First-principles data

We ran GGA-PBEsol on AlSiSb (P3m1) and found that its atomic volume is 26 Å³ per atom.
In the lab, NbSe2 (R3m) shows a volume of 21.62 Å³/atom (diffraction). When 3R-NbSe₂ is calculated with rev-vdW-DF2, the atomic volume is 22 Å³ per atom.
We ran TM on TaNbCo4 (Pmma) (2 + 2 superlattice) and found that its atomic volume is 12 Å³ per atom.
We ran GGA-PBEsol on Sr₂Al₂Sn₃ (#12) and found that its atomic volume is 27 Å³ per atom.
We ran PET-OMAD-S (machine-learned potential) on Ta2Mo3W3 (Pmmn) (2 + 2 superlattice) and found that its atomic volume is 16 Å³ per atom.
When FeRuSi₄ (#123) (1/1 superlattice) is calculated with DFT-LDA, the atomic volume is 13 Å³ per atom.
When FrKAgAuTe₂ (#156) (1/1 superlattice) is calculated with HSE06 hybrid DFT, the atomic volume is 35 Å³ per atom.
We ran GGA-PBEsol on Hf₂Sc₄CuAu (#47) (1/1 superlattice) and found that its atomic volume is 20 Å³ per atom.
Experiment gives Ge (P43212) a volume of 20.45 Å³/atom (diffraction). When Ge-III is calculated with r2SCAN meta-GGA, the atomic volume is 21 Å³ per atom.
We ran r2SCAN meta-GGA on CeCoSiH (#129) and found that its atomic volume is 14 Å³ per atom.
When Hf₂Al₃ (#43) is calculated with MACE-MPA-0 (machine-learned potential), the atomic volume is 18 Å³ per atom.
We ran r2SCAN meta-GGA on Sc2ZnS (Cmcm) and found that its atomic volume is 19 Å³ per atom.